{"formula": "strontium copper antimonide (SrCuSb)", "sg": "P6_3/mmc", "case": "Se on the Sb site (Se(Sb)), substituted fraction x = 1/8", "xc": "r²SCAN", "lattice constant a [Å]": 4.471, "lattice constant c [Å]": 8.948, "mean distance from the doped site to its 3 nearest neighbours [Å]": 2.588, "change in volume per atom [%]": -1.336}
{"formula": "Hf2SnSiO8", "sg": "I-4m2", "xc": "PBEsol", "lattice constant a [Å]": 6.703, "lattice constant c [Å]": 6.365}
{"formula": "intermetallic Mg3ZnIn2", "sg": "P-62m", "xc": "PBE", "lattice constant a [Å]": 5.724, "lattice constant c [Å]": 4.755, "density [g/cm³]": 4.527, "mean distance to the nearest neighbour [Å]": 3.020, "shortest distance between two atoms [Å]": 2.990}
{"formula": "Zr2TiSiO8", "sg": "I-4m2", "case": "Sb on the Ti site (Sb(Ti)), substituted fraction x = 1/4", "xc": "PBE", "lattice constant a [Å]": 6.779, "lattice constant c [Å]": 6.300, "mean distance from the doped site to its 4 nearest neighbours [Å]": 1.971, "change in volume per atom [%]": 1.502}
{"formula": "Ga2SeS", "sg": "P6_3mc", "case": "As on the S site (As(S)), -1.5% biaxial strain in the (0001) plane, 1/8 doping", "xc": "PBE+D3(BJ)", "lattice constant a [Å]": 3.625, "lattice constant c [Å]": 15.60, "mean distance from the doped site to its 3 nearest neighbours [Å]": 2.391, "change in volume per atom [%]": -1.589}
{"formula": "zinc-blende indium(III) arsenide", "sg": "F-43m", "case": "Ge on the As site (Ge(As)), 12.5% Ge substitution", "xc": "PBE", "lattice constant a [Å]": 6.190, "mean distance from the doped site to its 4 nearest neighbours [Å]": 2.644, "change in volume per atom [%]": 0.186}
{"formula": "intermetallic ScNi2", "sg": "Fd-3m", "xc": "r²SCAN", "lattice constant a [Å]": 6.857, "lab value": "a = 6.926 Å (C15 Cu2Mg type)"}
{"formula": "VSiC2", "sg": "P3m1", "case": "B on the Si site (B(Si)) (site 2 of 2), substituted fraction x = 1/8", "xc": "r²SCAN", "lattice constant a [Å]": 3.096, "lattice constant c [Å]": 10.27, "mean distance from the doped site to its 4 nearest neighbours [Å]": 1.770, "change in volume per atom [%]": -2.116}
{"formula": "SnGeSe4", "sg": "P-3m1", "case": "Ga on the Sn site (Ga(Sn)), substituted fraction x = 1/4", "xc": "rev-vdW-DF2", "lattice constant a [Å]": 3.764, "lattice constant c [Å]": 11.46, "mean distance from the doped site to its 6 nearest neighbours [Å]": 2.627, "change in volume per atom [%]": -3.812}
{"formula": "gallium(II) telluride", "sg": "R3m", "xc": "rev-vdW-DF2", "lattice constant a [Å]": 4.109, "lattice constant c [Å]": 25.16, "density [g/cm³]": 5.345, "mean distance to the nearest neighbour [Å]": 2.572, "mean spacing of the layers [Å]": 8.386, "lab value": "GaTe (monoclinic, C2/m): density 5.44 g/cm³"}
{"formula": "rock-salt VO", "sg": "Fm-3m", "case": "Sn substituting for V, 1 in 16", "xc": "PBEsol", "lattice constant a [Å]": 4.263, "mean distance from the doped site to its 6 nearest neighbours [Å]": 2.331, "change in volume per atom [%]": 5.262}
{"formula": "AlB2", "sg": "P6/mmm", "case": "Fe substituting for Al, 1 in 8", "xc": "PBEsol", "lattice constant a [Å]": 2.984, "lattice constant c [Å]": 3.210, "mean distance from the doped site to its 12 nearest neighbours [Å]": 2.332, "change in volume per atom [%]": -2.549}
{"formula": "lanthanum tantalate", "sg": "Cmc2_1", "xc": "PBEsol", "lattice constant a [Å]": 3.944, "lattice constant b [Å]": 14.68, "lattice constant c [Å]": 5.600, "lab value": "a = 3.935, b = 14.757, c = 5.633 Å (diffraction, on the paper's own axes)"}
{"formula": "intermetallic CaIn2", "sg": "P6_3/mmc", "case": "Sr on the Ca site (Sr(Ca)), substituted fraction x = 1/12", "xc": "PBE", "lattice constant a [Å]": 4.974, "lattice constant c [Å]": 7.837, "mean distance from the doped site to its 14 nearest neighbours [Å]": 3.580, "change in volume per atom [%]": 0.851}
{"formula": "CoNiAlAs", "sg": "Pmc21", "xc": "LDA", "lattice constant a [Å]": 3.386, "lattice constant b [Å]": 5.699, "lattice constant c [Å]": 5.185, "density [g/cm³]": 7.287, "mean distance to the nearest neighbour [Å]": 2.305, "shortest distance between two atoms [Å]": 2.274}
{"formula": "NaCl-type tin arsenide", "xc": "r²SCAN", "lattice constant a [Å]": 5.750, "lab value": "a = 5.725 Å (rock salt)"}